Calculated properties

crystal & symmetry & case & expt. & method & remark & result \\
\hline
LuMn$_{2}$C$_{2}$ & Fddd & - & - & r2SCAN & - & formation energy -0.25 eV per atom \\
HgZnS$_{2}$ & R3m & neutral missing S atom (next to 1 Hg and 3 Zn), 28-atom supercell, referenced to the pure elements & - & TM & doubtful: it includes the strain energy of another functional's geometry & E$_{form}$ 1.93 eV \\
Ta3NbV2C6 & P4mm & neutral C vacancy (next to 1 Nb and 5 Ta), 48-atom cell, from the pure elements & - & r2SCAN+SOC & - & E$_{form}$ 0.60 eV \\
Pd$_{8}$As$_{2}$P & P$\bar{1}$ & - & - & rev-vdW-DF2 & - & N(E) within ~0.4 eV of E$_{F}$ 0.362 states/eV per atom \\
RuNiGeSi & P2$_{1}$ & (100) surface, 4.6 Å slab & - & r2SCAN & - & N(E) within ~0.2 eV of E$_{F}$ 0.574 states/eV per atom \\
LaIr$_{3}$Pt$_{2}$ & P6/mmm & K at the La position, 1 in every 6 substituted & - & PET-OMAD-S (machine-learned potential) & - & substitutional energy 3.80 eV \\
SrLaAuGe & F$\bar{4}$3m & (110) surface, 7.9 Å slab & - & HISS+SOC & - & E$_{vac}$ − E$_{F}$ 3.10 eV \\
TiPd$_{2}$Sn & I4/mmm & (100) surface, 8.5 Å slab & - & r2SCAN & - & mean nearest-neighbour distance 2.706 angstrom; separation of the film's two opposite outermost atomic planes 6.781 angstrom; shortest interatomic distance 2.660 angstrom \\
Te$_{4}$O$_{9}$ & R$\bar{3}$ & I at the Te position (6-fold site), 1 in every 8 substituted & - & r2SCAN & - & calculated largest gap near E$_{F}$ 1.177 eV; calculated occupied-unoccupied gap 0.127 eV \\
Zn$_{4}$RuO$_{6}$ & R$\bar{3}$c & - & - & optB88-vdW & doubtful: it includes the strain energy of another functional's geometry & formation energy -1.31 eV per atom \\
HgS & C2 & - & HgS (F-43m): volume = 25.05 Å³/atom (diffraction) & LDA & - & atomic volume 20.9 Å³/atom \\
Mo$_{2}$Sb$_{3}$ & C2/m & - & - & MACE-MPA-0 (machine-learned potential) & - & atomic volume 21.0 Å³/atom \\
Hf$_{2}$Zr$_{2}$WC$_{5}$ & R3m & Ti at the Hf position (site 2 of 2), 25% Ti doping & - & PBEsol & - & N(E) within ~0.4 eV of E$_{F}$ 0.238 states/eV per atom \\
ilmenite-type ZnGeO3 & R-3 & Cr substituting for Zn, 1 in 8 & - & PBEsol & - & substitutional energy 0.82 eV \\
ScPd$_{2}$Ga & P6$_{3}$/mmc & (11$\bar{2}$0) surface, 10.6 Å slab & - & HSE06 & - & E$_{vac}$ − E$_{F}$ 4.15 eV \\
Ta$_{4}$Nb$_{4}$Mo & I4/mmm & (100) surface, 9.8 Å slab & - & HSE06 & - & calculated band-gap energy 0.00 eV \\